Within hybrid DFT (HSE06), TiCs$_{2}$I$_{6}$ (space group P$\bar{3}$m1) is found to have a calculated bandgap energy of 1.75 eV. When TiCs2I6 (Fm-3m) is measured, the optical gap is 1.02 eV (powder, indirect optical onset). TiHfLiO$_{4}$ (space group Imma) was studied in hybrid DFT (HSE06), where its calculated bandgap energy equals 1.78 eV. NH$_{4}$H$_{2}$PBr$_{2}$ (space group P2$_{1}$/m) was studied in r2SCAN+D4, where its mean atomic volume equals 16.5 Å^3/atom. Within DFT (r2SCAN), RhY$_{5}$Si$_{4}$ (space group P2$_{1}$/m) is found to have a mean atomic volume of 21.8 Å^3/atom. Cu$_{3}$BS$_{3}$ (space group R$\bar{3}$) was studied in hybrid DFT (HSE06), where its calculated lowest direct bandgap equals 2.52 eV, its calculated density equals 3.73 g/cm^3 and its formation energy with respect to competing phases equals 68 meV per atom. Within DFT-PBE, KO (space group Cmce) is found to have a magnetization M of 0.00 μB/atom. Mn$_{2}$BaO$_{5}$ (space group R$\bar{3}$m) was studied in r2SCAN+U, where its mean atomic volume equals 12.7 Å^3/atom. Pt$_{2}$PdCs$_{6}$ (space group Cmcm) was studied in DFT-PBE, where its magnetization M equals 0.00 μB/atom.